Within band alignment in G0W0 (on r2SCAN's bands), ordered CuAlSe0.5S1.5 (100) (Pm) is found to have a quasiparticle ionisation energy (IE) from G_0W_0 of 5.52 eV and an electron affinity from one-shot GW of 3.22 eV.

The (102) surface of WMoO6 (P21) was studied in band alignment in G0W0 (on r2SCAN's bands), where its quasiparticle ionisation energy (IE) from G_0W_0 equals 9.77 eV and its EA (G0W0, most stable surface) equals 6.49 eV.

Within band alignment in G0W0 (on r2SCAN's bands), defect chalcopyrite cadmium gallium selenide (110) (atoms: as cut) is found to have a quasiparticle ionisation energy (IE) from G_0W_0 of 7.16 eV and an electron affinity from one-shot GW of 4.60 eV.

The (001) surface of Ag2PdTiO6 (C2/m) was studied in band alignment in G0W0 (on r2SCAN's bands), where its quasiparticle ionisation energy (IE) from G_0W_0 equals 7.40 eV and its EA (G0W0, most stable surface) equals 6.17 eV.

Within band alignment in G0W0 (on r2SCAN's bands), antimony oxybromide (001) (P4/nmm) is found to have a quasiparticle ionisation energy (IE) from G_0W_0 of 7.71 eV and an EA (G0W0, most stable surface) of 5.04 eV.

Within band alignment in G0W0 (on r2SCAN's bands), monoclinic Berthollet's salt (001) is found to have a quasiparticle ionisation energy (IE) from G_0W_0 of 8.77 eV and an EA (G0W0, most stable surface) of -0.71 eV.

Br2 Pd1 S6 (100) (P21/c) was studied in band alignment in G0W0 (on r2SCAN's bands), where its quasiparticle ionisation energy (IE) from G_0W_0 equals 7.57 eV and its electron affinity from one-shot GW equals 4.49 eV.

Within band alignment in G0W0 (on r2SCAN's bands), Ca1 O6 Pb1 Te1 (0001) (P312) is found to have a quasiparticle ionisation energy (IE) from G_0W_0 of 7.39 eV and an EA (G0W0, most stable surface) of 3.47 eV.

yttrium oxybromide (001) (P4/nmm) was studied in band alignment in G0W0 (on r2SCAN's bands), where its quasiparticle ionisation energy (IE) from G_0W_0 equals 8.90 eV and its EA (G0W0, most stable surface) equals 2.12 eV.

The (102) surface of WO3 (P21/c) was studied in band alignment in G0W0 (on r2SCAN's bands), where its quasiparticle ionisation energy (IE) from G_0W_0 equals 9.97 eV and its EA (G0W0, most stable surface) equals 6.57 eV.

Within band alignment in G0W0 (on r2SCAN's bands), the (102) surface of LiTlZn2S4 (I-4) is found to have a quasiparticle ionisation energy (IE) from G_0W_0 of 7.33 eV and an electron affinity from one-shot GW of 4.79 eV.

The (100) surface of ZnSbO2Cl (P4mm) was studied in band alignment in G0W0 (on r2SCAN's bands), where its quasiparticle ionisation energy (IE) from G_0W_0 equals 7.88 eV and its EA (G0W0, most stable surface) equals 4.24 eV.

Within G0W0 from r2SCAN, with the vacuum from r2SCAN, indium oxychloride (001) (P4/nmm) is found to have a quasiparticle ionisation energy (IE) from G_0W_0 of 10.30 eV and an electron affinity from one-shot GW of 5.97 eV.

Co1 Nb1 O4 (110) (C2/m) was studied in band alignment in G0W0 (on r2SCAN's bands), where its quasiparticle ionisation energy (IE) from G_0W_0 equals 6.55 eV and its EA (G0W0, most stable surface) equals 4.79 eV.

Within band alignment in G0W0 (on r2SCAN's bands), I1 O6 Rb1 Sb4 (11-20) (P6/mmm) is found to have a quasiparticle ionisation energy (IE) from G_0W_0 of 6.21 eV and an electron affinity from one-shot GW of 2.05 eV.

Bi2 O6 Pb1 (0001) (P-31m) was studied in band alignment in G0W0 (on r2SCAN's bands), where its quasiparticle ionisation energy (IE) from G_0W_0 equals 6.45 eV and its EA (G0W0, most stable surface) equals 4.93 eV.

Within band alignment in G0W0 (on r2SCAN's bands), orthorhombic germanium monosulfide (100) (Pnma) is found to have a quasiparticle ionisation energy (IE) from G_0W_0 of 5.56 eV and an EA (G0W0, most stable surface) of 3.73 eV. Measurements on GeS (Pnma) find an electron affinity of 4.11 eV (photoemission ionisation energy minus band gap). Measurements on GeS (orthorhombic layered, Pnma) find an ionisation energy of 5.74 eV (XPS).

ordered BeTe0.25Se0.75 (11-20) (R3m) was studied in band alignment in G0W0 (on r2SCAN's bands), where its quasiparticle ionisation energy (IE) from G_0W_0 equals 6.05 eV.

Within band alignment in G0W0 (on r2SCAN's bands), Ag1 Br1 Hg1 Se1 (010) (Pmma) is found to have a quasiparticle ionisation energy (IE) from G_0W_0 of 6.76 eV and an EA (G0W0, most stable surface) of 4.64 eV.

Within band alignment in G0W0 (on r2SCAN's bands), N2 O8 Tl1 Y1 (010) (P2/c) is found to have a quasiparticle ionisation energy (IE) from G_0W_0 of 9.38 eV and an EA (G0W0, most stable surface) of 6.12 eV.

Within band alignment in G0W0 (on r2SCAN's bands), tin dichloride difluoride (001) (I4/mmm) is found to have a quasiparticle ionisation energy (IE) from G_0W_0 of 10.54 eV and an EA (G0W0, most stable surface) of 4.66 eV.

thallium oxychloride (001) (Pmmn) was studied in band alignment in G0W0 (on r2SCAN's bands), where its quasiparticle ionisation energy (IE) from G_0W_0 equals 8.50 eV and its electron affinity from one-shot GW equals 6.67 eV.

Within band alignment in G0W0 (on r2SCAN's bands), the (11-20) surface of LiBiO2 (R-3m) is found to have a quasiparticle ionisation energy (IE) from G_0W_0 of 5.02 eV and an EA (G0W0, most stable surface) of 1.81 eV.

double perovskite Ba2MgMoO6 (110) was studied in band alignment in G0W0 (on r2SCAN's bands), where its quasiparticle ionisation energy (IE) from G_0W_0 equals 7.03 eV and its EA (G0W0, most stable surface) equals 3.23 eV.